Computed values

In2NSb [R3m], +1.5% uniaxial strain along [11-20], other dimensions held
functional: DFT (r2SCAN)
remark: doubtful
mean Fermi speed: 4.819 10⁵ m/s

orthorhombic Zn3SeTe2 [Imm2]
functional: DFT-PBEsol
remark: without LO-TO splitting
top zone-centre optical mode: 215 1/cm

orthorhombic ordered Ba0.75Sr0.25CrO3 [Pmmm]
functional: PBE+U
E_form: -2.53 eV atom⁻¹

cubic germanium telluride [Fm-3m]
functional: DFT (r2SCAN)
volume: 26.7 A^3/atom
experiment: volume 26.81 Å³/atom (diffraction)

hexagonal Sc3Mn2Sb3 [P6_3/mcm]
functional: DFT-PBE
length of lattice vector a: 8.238 angstrom
c: 5.640 angstrom

WMoSe6 [P4mm]
functional: DFT (r2SCAN)
volumetric mass density: 4.490 g/cc
mean distance to the closest neighbouring atom: 2.337 angstrom
length of lattice vector a: 6.653 angstrom
c: 6.296 angstrom
avg. 1NN shell distance (Se site): 2.401 angstrom

trigonal GeC (germanium carbide) [P3m1], -3% isotropic strain within the (0001) plane
functional: PBEsol0
computed energy gap: 3.43 eV

ZrHf3C4 [R-3m]
functional: DFT (r2SCAN)
near-Fermi-level density of states (DOS, window half-width ≈ 0.2 eV): 0.120 states/eV per atom

rutile tungsten dioxide, -3% isotropic strain within the (001) plane
functional: DFT (LDA)
(001) out-of-plane strain: 2.574 %

α-Ta2C [P-3m1], -2.4% biaxial strain in the (0001) plane
functional: DFT (r2SCAN)
remark: doubtful: it includes the strain energy of another functional's geometry
energy relative to the unstrained structure: 43.57 meV/atom

cubic Pd2Si (palladium silicide) [Fm-3m]
functional: DFT (LDA)
near-Fermi-level density of states (DOS, window half-width ≈ 0.2 eV): 0.578 states/eV per atom
mean Fermi speed: 5.603 10⁵ m/s

W2CO [P-6m2]
functional: DFT (r2SCAN)
near-Fermi-level density of states (DOS, window half-width ≈ 0.2 eV): 0.477 states/eV per atom
mean Fermi speed: 5.648 10⁵ m/s

tetragonal La3BiAl2O9 [P4/mmm]
functional: DFT-PBEsol
E_form: -2.72 eV atom⁻¹

FeCo2Pt [Cm], +1.5% uniaxial strain along [001]
functional: SevenNet-l3i5 (machine-learned potential)
volume: 12.4 A^3/atom

NiHg4 [Im-3m]
functional: DFT (LDA)
frequency of the lowest Γ-point optical mode (negative values denote imaginary frequencies): 37.96 1/cm

WMoSTe3 [Pmc21], +3% biaxial strain in the (001) plane
functional: HSE06@PBE
remark: doubtful: the step to a band edge, which was taken from another method's bands, may not hold here
computed energy gap: 0.78 eV

rhombohedral Mg2AsI [R3m]
functional: PBE+D3(BJ)
volume: 30.7 A^3/atom

orthorhombic ZrSi2O6 [C222], under an applied pressure of 2 GPa
functional: DFT-PBEsol
volume: 16.8 A^3/atom

monoclinic Ti2HfMoC4 [C2/m], under uniaxial strain of +2.4% in the [010] direction, other dimensions fixed
functional: PET-OMAD-S (machine-learned potential)
energy relative to the unstrained structure: 8.133 meV/atom
uniaxial tensile stress (negative in compression): 10.31 GPa

trigonal ordered In0.375Ga0.625Se0.75S0.25 [P3m1], +2% isotropic strain within the (0001) plane
functional: rev-vdW-DF2
energy relative to the unstrained structure: 5.670 meV/atom
average of the two in-plane principal stresses (tension taken as positive): 1.766 GPa

Ge8Si7C [Cm], -1.6% uniaxial strain along [001]
functional: DFT (LDA)
length of lattice vector a: 12.62 angstrom
b-axis length: 3.829 angstrom
c: 13.00 angstrom
volumetric mass density: 4.246 g/cc
mean distance to the closest neighbouring atom: 2.260 angstrom
shortest Ge–neighbor distance in the first coordination shell: 2.030 angstrom

cubic Ti4C3N [Pm-3m]
functional: DFT-PBEsol
K_0: 276 GPa

ordered W0.5Mo0.5S2, sheet, biaxially strained in plane by +0.75%
functional: DFT (LDA)
energy relative to the unstrained structure: 1.634 meV/atom
average in-plane stress σ_2D (+ tensile, − compressive): 1.347 N/m

SiGe5N8 [Pm]
functional: PET-MAD-S 1.6 (machine-learned potential)
E_form: -0.37 eV atom⁻¹

cubic Bi (bismuth) [Fm-3m]
functional: PBEsol+SOC
volume: 30.9 A^3/atom
experiment: Bi (R-3m): volume 35.39 Å³/atom (diffraction)

tetragonal ordered Mg0.2Hg0.8Te [I-4m2], shear strain of +2.25% between the [110] and [001] directions
functional: PET-MAD-S 1.6 (machine-learned potential)
energy relative to the unstrained structure: 0.877 meV/atom
shear stress σ_s: 0.379 GPa

HfTi3Si3Ge [Pm], +1.6% biaxial strain in the (010) plane, other dimensions held
functional: DFT-PBEsol
near-Fermi-level density of states (DOS, window half-width ≈ 0.2 eV): 0.311 states/eV per atom
energy relative to the unstrained structure: 7.451 meV/atom
average of the two in-plane principal stresses (tension taken as positive): 5.216 GPa

rhombohedral YAlO3 (yttrium orthoaluminate) [R-3c], +0.5% isotropic strain within the (0001) plane
functional: DFT-PBEsol
energy relative to the unstrained structure: 0.673 meV/atom
average of the two in-plane principal stresses (tension taken as positive): 2.455 GPa

rhombohedral ScAlO3 (scandium aluminate) [R-3c], under an applied pressure of 2 GPa
functional: DFT-PBEsol
computed direct band gap: 3.970 eV

orthorhombic ordered Ge0.5Si0.5O2 [C222_1], -1% uniaxial deformation along [001]
functional: DFT-PBEsol
frequency of the lowest Γ-point optical mode (negative values denote imaginary frequencies): 62.82 1/cm
orientationally averaged electronic relative permittivity ε_r,∞: 2.595
zero-frequency electronic refractive index (directional average): 1.611

cubic perovskite CaHfO3 [Pm-3m], at 9 GPa
functional: DFT-PBEsol
volume: 12.8 A^3/atom

cubic Rb2SiF6 (rubidium hexafluorosilicate) [Fm-3m], +0.5% uniaxial deformation along [111]
functional: HSE06@PBE
computed energy gap: 9.56 eV